Computed values

Formula	Space group	System	Theory	Volume [Å³/atom]	observed
orthorhombic PtSi	Pnma	+0.8% uniaxial strain along [001]	PET-OMAD-S (machine-learned potential)	15	unstrained PtSi (Pnma): volume 14.95 Å³/atom (diffraction)